- beta-Zr: SevenNet-0 (machine-learned potential) cell volume per atom 23.1 Å³ per atom [measured: volume = 23.72 Å³/atom (diffraction)]
- defect chalcopyrite CdGa2Se4 in I-4: PBE0@PBE calculated lowest direct band-gap energy E_dir 2.969 eV [measured: smallest direct gap = 2.41 eV (direct, optical absorption)]
- fluorite-type CoSi2 in Fm-3m: r2SCAN meta-GGA wavenumber of the lowest-lying optical phonon at the Brillouin zone centre (negative if imaginary) 339.7 cm-1, λ_e-ph 0.386, electron mean free path (EMFP) at 300 K 11.11 nm
- NbCo₂Al intermetallic in No. 123: WC DOS within ~0.2 eV of E_F 0.710 states/eV per atom, ⟨v_F⟩ 3.963 10⁵ m/s
- zinc blende InP, -1.2% [111] uniaxial strain: DFT (PBEsol) a-axis length 5.869 Å, mass per unit volume 4.791 g/cm3, average distance from each atom to its closest neighbor 2.534 Å, distance from indium to the closest atom in its first coordination shell 2.534 Å, d_max from In to its first coordination shell 2.544 Å, avg. transverse strain ε_T 0.284 % [measured: unstrained InP (F-43m): density = 4.787 g/cm³ (300 K); unstrained InP (sphalerite, F-43m): a = 5.869 Å (291.15 K)]
- cubic CdTe in No. 216: HSE06 hybrid DFT calculated band gap 1.44 eV [measured: band gap = 1.43 eV (zincblende, 298 K)]
- cubic Laves phase Zn₂Hf: DFT (PBEsol) λ_e-ph 0.773, electron mean free path (EMFP) at 300 K 1.850 nm
- wurtzite AlP in P63mc: DFT (PBEsol) G_H 44.04 GPa, Young's modulus (Voigt–Reuss–Hill average) 113.0 GPa, c11 151.9 GPa, c12 61.30 GPa, c13 45.97 GPa, c33 171.8 GPa
- zinc-blende BeS in F-43m: r2SCAN meta-GGA calculated band gap 3.60 eV [measured: band gap = 5.5 eV]
- InBN2 in P-4m2, -1% biaxial strain in the (110) plane: DFT (PBEsol) bulk modulus B_0 230 GPa
- Ti2NbCN2 in P3m1: DFT (PBEsol) mass per unit volume 6.389 g/cm3, average distance from each atom to its closest neighbor 2.125 Å, a-axis length 3.036 Å, lattice parameter c 7.445 Å, average distance from the Ti site to its 6 nearest neighbors 2.125 Å
- GeSiC₂ in No. 160, -3.6% (11-20) biaxial strain: HSE06@PBE calculated band gap 0.90 eV